compound, symmetry, system, theory, remark, result, expt.
VW4Ge2Si(100) surface, I4/mcm, -, r²SCAN, -, work function 4.3 eV, -
W2Co3Si(11-20) surface, P6_3/mmc, nonmagnetic calculation, GGA-PBEsol, -, work function 4.7 eV, -
ceria (CeO2), -, (111) face, the study of adsorption in HSE06 (starting from r2SCAN's structures), -, adsorption energy of H2O by HSE06 -0.52 eV, -
ZrSi2(021) surface, Cmcm, -, RPBE, -, adsorption energy of H by RPBE -0.45 eV; adsorption energy of N by RPBE -0.74 eV; adsorption energy of H less that of N by RPBE 0.29 eV, -
TmIr, Pm-3m, -, r²SCAN, -, root-mean-square Fermi velocity 6.95 10⁵ m/s; plasma frequency along a 3.98 eV; plasma frequency along b 3.98 eV; plasma frequency along c 3.98 eV, -
SnB4O7, P-1, -, r²SCAN, -, bulk modulus 29 GPa, -
SrBeSbH, P3m1, -, G0W0 with spin-orbit coupling, -, calculated band gap 2.2 eV, -
Li8Hf7N12(001) surface, C2/m, -, r²SCAN, -, ionization potential 2.2 eV, -
NaRhPtSi, Cmcm, -, r²SCAN, -, volume 18 Å³ per atom, -
Cs6InGaNb8W8O48, P1, -, r2SCAN+U, -, density 5.80 g/cm³, -
Co5Au2Al6(001) surface, I4/mmm, slab: large, r²SCAN, -, adsorption energy of F by r2SCAN 0.82 eV, -
Ta2RuOs, Fm-3m, -, r2SCAN+rVV10, -, formation energy -0.3 eV per atom, -
Hf3N4, Pnma, -, r²SCAN, -, shear modulus 108 GPa; Young's modulus 278 GPa, -
Ca10(O2)(PO4)6, P1, -, "derived from HSE06, and from the study of self-trapping (r2SCAN, with the carrier's self-interaction removed)", -, calculated band gap less the depth of the self-trapped hole's level 1.58 eV, -
Ba2SiS4, P2_1/m, -, r2SCAN+rVV10, -, density 3.84 g/cm³; energy above competing phases -40 meV/atom; cohesive energy 5.00 eV/atom, "Ba2SiS4 (orthorhombic, Pnma): density = 3.88 g/cm³ (direct density measurement)"
pyrite-type RuO2, -, -, r²SCAN, -, volume 9 Å³ per atom, RuO2 (P42/mnm): volume = 10.45 Å³/atom (diffraction)
Ba2IrO4, C2, -, r²SCAN, -, formation energy -2.1 eV per atom, -
Mn4Nb2O9, P-3c1, -, r2SCAN+U, -, net magnetic moment 0.0 μB per atom, -
In3GaO6, R-3, -, HSE, -, calculated least direct gap 3.12 eV; calculated band gap with spin-orbit coupling 3.03 eV; density 6.97 g/cm³; energy above competing phases 26 meV/atom, -
Pt5Ag4B, P31m, -, r²SCAN, -, volume 15 Å³ per atom, -
TlIn3O4(OH)4, P-1, -, HSE06+D3, -, net magnetic moment 0.0 μB per atom, -
KSb, P3_221, -, HSE06+D3, -, calculated least direct gap 1.49 eV; calculated band gap with spin-orbit coupling 1.28 eV; density 3.65 g/cm³; energy above competing phases 94 meV/atom, "KSb (P21/c): band gap = 0.9 eV, density = 3.52 g/cm³ (X-ray)"
La2Ru5Ga2, R-3m, -, r²SCAN, the magnetic order is undecided, net magnetic moment 0.0 μB per atom, -
Li3SiS, R-3m, -, r2SCANh, -, formation energy -1.0 eV per atom, -